Computed values

Q: What does PBEsol give for Mn₇Ru in I4/mmm (remark: not the ground state; doubtful)?
A: The formation enthalpy is 0.03 eV atom⁻¹.

Task: estimate the PBEsol result for CsMnC₃N₃ in Fm-3m (uniaxial strain ε = -0.75% along [111]).
Answer: net spin moment 0.12 μB per atom

In the lab, unstrained MgWO4 (P2/c) shows a band gap of 4.95 eV (77 K, excitation threshold of thermally stimulated luminescence).
Q: What does r²SCAN give for monoclinic magnesium tungstate (+0.5% equibiaxial strain in (001))?
A: The calculated bandgap energy is 3.72 eV.

Task: estimate the SOGGA result for Ga₄NP₂As in Cm (uniaxial strain ε = +1.5% along [001]).
Answer: strain energy per atom 1.735 meV atom⁻¹ and uniaxial stress (+ tensile, − compressive) 2.077 GPa